In experiments on Si3N4 (Fd-3m), the shear modulus is 148 GPa (γ, spinel, nanoindentation), the Young's modulus is 583.8 GPa (cubic spinel (gamma), ceramic, Brillouin scattering), the Poisson's ratio is 0.28 (γ, 298 K) and the hardness is 35.3 GPa (cubic spinel (c-Si3N4, γ)). With GGA-PBE, we obtain for γ-Si3N4 (Fd-3m) a shear modulus (VRH average) of 248.6 GPa, a Young's modulus (Voigt–Reuss–Hill average) of 581.6 GPa, a total energy with respect to the P63/m structure of 147.2 meV atom⁻¹, an isotropic Poisson ratio (VRH) of 0.170 and an empirical Vickers hardness estimate of 37.55 GPa.
Calculations on ordered AlAs0.5Sb0.5 (R3m) with PET-OMat-S+D3(BJ) (machine-learned potential) yield a shear modulus (VRH average) of 31.60 GPa, a Young's modulus (Voigt–Reuss–Hill average) of 80.87 GPa, an elastic tensor component C11 of 107.4 GPa, an elastic tensor component C12 of 38.52 GPa, an elastic tensor component C13 of 34.63 GPa and an elastic tensor component C33 of 120.2 GPa.